Calculated properties

Task: estimate the PBE result for TiO2 (space group P3221) (remark: without LO-TO splitting).
Answer: highest-frequency Γ mode without LO–TO splitting 953 cm^-1
In experiments on TiO2 (rutile, P42/mnm), the highest zone-centre phonon is 24.78 THz, or 826.6 cm⁻¹ (B2g mode, Raman scattering).

Q: What does PET-MAD-S 1.6 (machine-learned potential) give for La2Au4GaSb (space group R-3m)?
A: The wavenumber of the lowest-lying optical phonon at the Brillouin zone centre (negative if imaginary) is 18.41 cm^-1.

Task: estimate the PBE result for HfWTi2Si4 (space group Pm) ((010)-plane biaxial strain: +3%).
Answer: electronic DOS in a window of about ±0.2 eV centered on the Fermi energy 0.537 states/eV per atom, strain-induced change in total energy 19.07 meV/atom and direction-averaged in-plane stress σip (positive for tension) 6.549 GPa

Task: estimate the PBEsol result for an atomically thin sheet of ordered Mo0.25W0.75S0.5Se1.5 (biaxial strain ε∥ = +1%).
Answer: mean distance to the closest neighbouring atom 2.465 angstrom, thickness t measured between outermost atomic centres 3.371 angstrom, distance from sulfur to the closest atom in its first coordination shell 2.403 angstrom and maximum first-shell S–neighbour separation r_max 2.411 angstrom

Q: What does PBE+D3(BJ) give for VAsH (space group P3m1)?
A: The electronic DOS in a window of about ±0.2 eV centered on the Fermi energy is 0.569 states/eV per atom.

Task: estimate the PBE+D3(BJ) result for BeZnSeTe (space group P3m1) (-1.5% biaxial strain in the (0001) plane).
Answer: calculated Eg 1.5 eV

Task: estimate the MACE-MPA-0 (machine-learned potential) result for CoNi4Si10 (space group Immm) (+2% [001] uniaxial strain).
Answer: strain-induced change in total energy 2.618 meV/atom and uniaxial stress (tension positive) 3.125 GPa

Q: What does r2SCAN give for ordered Sn0.5Si0.5O2 (space group F-43m) (remark: doubtful)?
A: The hole conductivity effective mass (directional harmonic mean) is 2.583 m_e.

Task: estimate the PBE result for GaAl2NP2 (space group Imm2).
Answer: volume per atom 17 Å³ per atom

Task: estimate the LDA result for Si2CGe (space group I-42d) ((001)-plane biaxial strain: -1%).
Answer: wavenumber of the lowest-lying optical phonon at the Brillouin zone centre (negative if imaginary) 154.7 cm^-1

Q: What does PET-OMAD-S (machine-learned potential) give for ordered Sn0.5Ge0.5 (space group Pmma) (remark: without LO-TO splitting)?
A: The highest-frequency Γ mode without LO–TO splitting is 233 cm^-1.

Q: What does PET-OMAD-S (machine-learned potential) give for ordered Sc0.5Ga0.5N (space group R-3m)?
A: The volume per atom is 10 Å³ per atom.

Q: What does WC give for MoIr (space group R-3m)?
A: The electronic DOS in a window of about ±0.2 eV centered on the Fermi energy is 0.815 states/eV per atom and the Fermi velocity averaged over the Fermi surface is 6.286 10⁵ m/s.

Task: estimate the PBEsol result for HfMoS5 (space group I4mm).
Answer: electronic DOS in a window of about ±0.2 eV centered on the Fermi energy 0.536 states/eV per atom

Q: What does PET-OMat-S (machine-learned potential) give for ordered Hf0.25Ti0.75Si (space group Pm) ((001)-plane biaxial strain: +1.2%)?
A: The volume per atom is 16 Å³ per atom.

Q: What does PET-OMat-S (machine-learned potential) give for Bi2InN3 (space group P-3m1)?
A: The single-crystal elastic constant C44 is 59.48 GPa, the VRH Poisson's ratio is 0.328, the vL (polycrystal) is 4.525 km/s, the transverse wave speed cT in a polycrystalline solid is 2.291 km/s and the elastic-constant Debye temperature TD is 305.6 K.

Q: What does RPBE give for M'-type YTaO4 (initial space group Pc) (remark: doubtful: it includes the strain energy of another functional's geometry)?
A: The relative total energy (P2/c phase taken as zero) is -0.01 meV/atom.

Q: What does PET-OMat-S (machine-learned potential) give for Al2AsSb (space group P3m1) (-3% biaxial strain in the (0001) plane) (remark: without LO-TO splitting)?
A: The highest-frequency Γ mode without LO–TO splitting is 364 cm^-1.

Task: estimate the PBE+U result for FeVO2F4 (space group P31).
Answer: magnetic moment per atom 0.2 μB/atom

Q: What does SevenNet-0 (machine-learned potential) give for Fe3Co3Ni4 (space group P4mm)?
A: The volume per atom is 11 Å³ per atom.

Q: What does PBEsol+D3(BJ) give for B2PAs (space group P-4m2)?
A: The calculated Eg is 0.9 eV.

Task: estimate the PBEsol result for BiF3 (space group Pnma) ((001)-plane biaxial strain: +2%).
Answer: strain-induced change in total energy 3.533 meV/atom and direction-averaged in-plane stress σip (positive for tension) 2.572 GPa

Q: What does LDA give for GaP (remark: without LO-TO splitting)?
A: The highest-frequency Γ mode without LO–TO splitting is 365 cm^-1.
Experimentally, GaP (F-43m) has a highest zone-centre phonon of 367 cm⁻¹ (zinc blende, Raman spectroscopy).

Q: What does PET-MAD-S 1.6 (machine-learned potential) give for NbP (space group I41md) ((001)-plane biaxial strain: -1%)?
A: The wavenumber of the lowest-lying optical phonon at the Brillouin zone centre (negative if imaginary) is 177.5 cm^-1.

Task: estimate the PBEsol result for BaPbHf2O6 (space group P4/mmm) (remark: doubtful).
Answer: hole conductivity effective mass (directional harmonic mean) 1.520 m_e

Q: What does LDA give for dibasic lead sulfate (Pb3SO6) (space group P21/m)?
A: The calculated Eg (direct) is 2.859 eV.

Q: What does PBEsol give for Pt3PdFe3 (space group R3)?
A: The volume per atom is 14 Å³ per atom.

Q: What does PBE give for Cd2ZnTe3 (space group Imm2) (+1.5% [001] uniaxial strain) (remark: without LO-TO splitting)?
A: The highest-frequency Γ mode without LO–TO splitting is 193 cm^-1.

Q: What does r2SCAN give for In3GaSb4 (space group R3m) (remark: doubtful)?
A: The electronic DOS in a window of about ±0.2 eV centered on the Fermi energy is 0.016 states/eV per atom.

Q: What does PET-OMat-S (machine-learned potential) give for Al8C3Si3 (space group Cm)?
A: The wavenumber of the lowest-lying optical phonon at the Brillouin zone centre (negative if imaginary) is 47.17 cm^-1.

Q: What does HSE06 give for KLaF4 (space group P-6m2)?
A: The calculated Eg is 7.9 eV.

Q: What does PBE+U give for Sr4Fe6O13 (space group Fmm2)?
A: The magnetic moment per atom is 0.0 μB/atom.